DFT results

Task: estimate the PET-OMAD-S (machine-learned potential) result for LuSe in P63/mmc.
Answer: formation energy -1.56 eV per atom

Task: estimate the MACE-MPA-0+D3(BJ) (machine-learned potential) result for KLaHf2O6 in I-42m (-1.5% uniaxial strain along [001]).
Answer: lowest optical phonon at the zone centre (negative if imaginary) -108.0 cm⁻¹

Task: estimate the r2SCAN result for BaPbFeBiO6 in F-43m (spins alternating (111) planes).
Answer: largest spin moment on one atom 2.862 μB

In the lab, unstrained V3B4 (Immm) shows a volume of 8.62 Å³/atom (295 K, diffraction).
Task: estimate the MACE-MPA-0 (machine-learned potential) result for V₃B₄ (vanadium boride) in Immm ((001) biaxial strain, ε = +1.6%).
Answer: volume 8.8 Å³ per atom

Experimentally, PbCrO4 (monazite, monoclinic P21/n, P21/c) has a band gap of 2.3 eV (optical absorption).
Q: What does HSEsol give for PbCrO₄ (lead chromium oxide) in Pnma?
A: The computed band gap is 2.83 eV.

In the lab, unstrained V3Ge (Pm-3n) shows a volume of 13.69 Å³/atom (diffraction).
Q: What does PET-OMAD-S (machine-learned potential) give for A15 V3Ge in Pm-3n (+3% uniaxial strain along [111])?
A: The volume is 13.1 Å³ per atom.

Task: estimate the PBE+D3(BJ) result for defect chalcopyrite ZnGa₂Se₄.
Answer: volume 23.7 Å³ per atom

Task: estimate the PW91 result for Ti2N2O in Cmc21.
Answer: mean electron effective mass 0.93 electron masses

Q: What does MACE-MPA-0 (machine-learned potential) give for LaNbC2 in P4/mmm?
A: The bulk modulus is 174 GPa.

Q: What does rev-vdW-DF2 give for YGe₂SbTe₅ in P3m1 ((0001) biaxial strain, ε = -1.5%)?
A: The lattice constant a is 4.211 Å, the lattice constant c is 17.42 Å, the density is 6.168 g/cm³, the mean distance to the nearest neighbour is 2.963 Å, the shortest distance from Sb to its first shell of neighbours is 2.974 Å and the longest distance from Sb to its first shell of neighbours is 3.261 Å.

Task: estimate the PBE result for Mg₄As₂O₉ in P3̄ (6 GPa).
Answer: mean electron effective mass 0.39 electron masses

Q: What does SevenNet-0 (machine-learned potential) give for Nb₂CrSe₄ (niobium chromium selenide) in C2/m ([100] axis strained uniaxially by +1%)?
A: The energy relative to the unstrained cell is 0.445 meV/atom and the uniaxial stress, positive in tension is 0.782 GPa.

Task: estimate the PBEsol result for Ce₂SnO₆ (cerium tin oxide) in P3̄m1 (remark: without LO-TO splitting).
Answer: highest zone-center phonon frequency 508 cm⁻¹

Q: What does r2SCAN give for K₂NaFeF₆ double perovskite (in the unit cell of Rb₂NaFeF₆)?
A: The largest spin moment on one atom is 4.239 μB.

Q: What does GFN1-xTB (tight binding) give for HfTi₃O₈ (hafnium titanium oxide) in Immm ((001) biaxial strain, ε = +1.2%) (remark: doubtful)?
A: The mean electron effective mass is 1.39 electron masses.

Q: What does AM05+U give for MgMnTe2 in P-4m2?
A: The largest spin moment on one atom is 4.578 μB.